- Al2AsGaLa2 in Imm2: MACE-MPA-0 (machine-learned potential) V/N 24 Å3/atom
- LaCu2InO4 in C2/m: PBE V/N 16 Å3/atom
- wurtzite GaSb in P63mc: PBEsol V/N 28 Å3/atom
- PbSb2O6-type O6Sb2Sr: PBEsol V/N 15 Å3/atom [experiment: volume 14.35 Å³/atom (294 K, diffraction)]
- ordered W0.25Mo0.75 in R-3m: MACE-MPA-0 (machine-learned potential) V/N 16 Å3/atom
- AgLiS in F-43m: PET-OMAD-S (machine-learned potential) V/N 17 Å3/atom
- ordered Al0.75Ga0.25P0.75As0.25 in Cm: PBEsol V/N 21 Å3/atom
- BiGe2Sb3Se8 in Cm: PET-OMat-S (machine-learned potential) V/N 29 Å3/atom
- GaAl5Sb4As2 in Pm: PBE V/N 28 Å3/atom
- chalcopyrite AgAlSe2: PBEsol V/N 24 Å3/atom [experiment: volume 23.83 Å³/atom (diffraction)]
- TiN in Immm: PBEsol V/N 9 Å3/atom [experiment: TiN (Fm-3m): volume 9.51 Å³/atom (diffraction)]
- rock-salt CaO: SevenNet-0 (machine-learned potential) V/N 14 Å3/atom [experiment: volume 13.92 Å³/atom (298 K, diffraction)]
- BiPPd2Sr in Fmm2: SCAN V/N 22 Å3/atom
- Mo6C5 in C2/m: MACE-MPA-0 (machine-learned potential) V/N 11 Å3/atom
- CuPt in C2/m: PBEsol V/N 13 Å3/atom
- tetragonal O3SrTi in I4/mcm: r2SCAN V/N 12 Å3/atom [experiment: volume 11.84 Å³/atom (diffraction)]
- Pb4SnTe5 in R-3m: r2SCAN V/N 34 Å3/atom
- MgGeP2 in Pna21: PBE V/N 23 Å3/atom
- Ge3MgO4 in P21/m: SevenNet-l3i5 (machine-learned potential) V/N 14 Å3/atom
- CsF6RbZr in P3m1: PET-MAD-S 1.6 (machine-learned potential) V/N 18 Å3/atom
- cubic Li2S: PBE V/N 15 Å3/atom [experiment: volume 15.62 Å³/atom (diffraction)]
- Sn4Hf3GeN8 in Pm: optB88-vdW V/N 17 Å3/atom
- CeFeSi in P4/nmm: PBE V/N 18 Å3/atom
- CuInO8W2 in C2/c: PBEsol V/N 12 Å3/atom [experiment: volume 11.68 Å³/atom (diffraction)]
- ordered Cd0.75Zn0.25S0.5Se0.5 in Pmm2: PET-OMAD-S (machine-learned potential) V/N 25 Å3/atom
- In3Sb3SeTe5S3 in Cm: PBE+D3(BJ) V/N 28 Å3/atom
- Th3Co3Sn2Pb in Amm2: r2SCAN V/N 21 Å3/atom
- BaO6PbSn2 in Pmm2: MACE-MPA-0 (machine-learned potential) V/N 15 Å3/atom
- Pt4NiPd3Si8 in Pm: RPBE V/N 15 Å3/atom
- GeSi8Sn3 in C2: LDA (remark: doubtful: it relaxed to a cell whose proportions differ from the given one's by over 8%) V/N 23 Å3/atom
- Cl4Hf in P2/c: LDA V/N 25 Å3/atom [experiment: volume 27.35 Å³/atom (diffraction)]
- PbSe2Sn in P4/mmm: PBE V/N 29 Å3/atom